Y2AsO4(N3) (P-1, #2) by r2SCAN → electronic permittivity 3.68
Ta2N3 (R-3c) by r2SCAN → volume 11.5 Å³ per atom
Hf3ReRu2Si3 (Amm2) by r²SCAN+rVV10, from the Fermi surface → mean plasma frequency 3.33 eV
BaAgSF (P4/nmm) by r²SCAN+rVV10 → volume 20.7 Å³ per atom
CaCd2As2 (calcium cadmium arsenide) (P-3m1, #164) by r²SCAN, of the electrons alone, at long wavelengths → refractive index 3.410, birefringence 0.106
Cs2Cu3InS4 (cesium copper indium sulfide) (C222, #21) by r²SCAN+rVV10 → computed least direct gap 1.25 eV
trirutile magnesium bismuthate by HSE06 → computed least direct gap 1.04 eV; vs measured: optical gap = 1.8 eV (at an unstated temperature, on a degenerate n-type polycrystal)
Y3Si3Cl2 (C2/m) by r²SCAN+rVV10 → volume 21.7 Å³ per atom